Computed values

Q: What does PBEsol give for defect chalcopyrite manganese gallium selenide (+1% uniaxial deformation along [001])?
A: The largest local magnetic moment (spin contribution) is 4.060 μB, the median of the optical transition energies is 4.371 eV, the E_strain is 0.228 meV per atom and the axial stress under uniaxial loading (tensile positive) is 0.342 GPa.
In experiments on unstrained MnGa2Se4 (I-4), the ordered moment is 4.8 μB (for Mn, neutron powder diffraction at 4.2 and 3 K).

Q: What does PBEsol give for MnCO3 (manganese(II) carbonate) in P2/c, #13 (120° spin-spiral state)?
A: The largest local magnetic moment (spin contribution) is 4.470 μB and the relative total energy (ferromagnetic start = 0) is -24.98 meV per Mn atom.
As measured, MnCO3 (calcite, R-3c) has an ordered moment of 5 μB (for Mn).